DFT results

compound & symmetry & system & theory & remark & volume per atom [A^3/atom] & experiment \\
\hline
Ag$_{2}$Br$_{6}$Ir & Fm$\bar{3}$m & - & DFT-PBEsol & - & 25.7 & - \\
MgMoSe$_{4}$ & P2/c & - & DFT-PBEsol & - & 22.8 & - \\
PdSi$_{3}$Zr$_{3}$ & C2/m & - & DFT-r2SCAN & - & 17.3 & - \\
Cr$_{3}$Pd$_{5}$Pt$_{2}$ & P4/mmm & - & optPBE-vdW & - & 14.4 & - \\
LaMg$_{2}$O$_{6}$Ta & R$\bar{3}$ & at 7.5 GPa & DFT-r2SCAN & - & 12.3 & - \\
Fe$_{6}$Ge$_{4}$Si$_{2}$Zr & P6/mmm & - & DFT-HSE06 & doubtful: this method may have relaxed the cell to another structure than the given one & 14.2 & - \\
Sr2IrPtGa4 & Amm2 & +0.75% biaxial strain in the (001) plane & DFT-r2SCAN & - & 21.8 & - \\
LaPdAl & C2/m & - & MACE-MPA-0 (machine-learned potential) & - & 23.7 & - \\
Al$_{5}$Co$_{2}$Pt$_{2}$Rh & P4/mmm & - & optB88-vdW & - & 13.2 & - \\
CaCePd2As2 & Pnnm & - & MACE-MPA-0 (machine-learned potential) & - & 21.2 & - \\
F$_{5}$In$_{2}$OW & I4mm & - & DFT-r2SCAN & - & 18.5 & - \\
Ge$_{2}$MnNiSr & C2 & - & r²SCAN+rVV10 & - & 18.8 & - \\
AlMg$_{2}$O$_{6}$Ta & R3 & - & MACE-MPA-0 (machine-learned potential) & - & 10.4 & - \\
Ga$_{5}$LuNi & P4/mmm & - & PET-MAD-S 1.6 (machine-learned potential) & - & 16.5 & - \\
Pd$_{3}$S$_{5}$Se & R3 & +1% biaxial strain in the (0001) plane & r²SCAN+D3(BJ) & - & 17.8 & - \\
C$_{2}$Mg$_{2}$TaTi$_{3}$ & P3m1 & - & DFT-r2SCAN & - & 15.5 & - \\
Li$_{10}$O$_{9}$Zn$_{4}$ & P4$_{2}$/nmc & +1% biaxial strain in the (001) plane & rigid-ion Morse (force field) & - & 9.6 & - \\
Al$_{3}$Cu$_{2}$Ni$_{2}$ & I4mm & +1.2% biaxial strain in the (001) plane & DFT-PBEsol & - & 12.1 & - \\
BaO$_{6}$SrZr$_{2}$ & Fm$\bar{3}$m & - & PET-OMAD-S (machine-learned potential) & - & 14.4 & - \\
Cu$_{2}$La$_{2}$O$_{5}$ & Pbam & - & MACE-MPA-0 (machine-learned potential) & - & 12.6 & volume 12.53 Å³/atom (diffraction) \\
AgSbTe & Pnma & - & SevenNet-l3i5 (machine-learned potential) & - & 33.3 & - \\
AlN & Fm-3m & -1% uniaxial strain along [110] & PET-MAD-S 1.6 (machine-learned potential) & - & 8.2 & unstrained AlN (P63mc): volume 10.43 Å³/atom (diffraction) \\
MoNb$_{2}$Pt & P4/mmm & - & DFT-PBEsol & - & 16.4 & - \\
BCo$_{2}$ & Fddd & - & SevenNet-l3i5 (machine-learned potential) & - & 8.7 & BCo2 (I4/mcm): volume 8.85 Å³/atom (diffraction) \\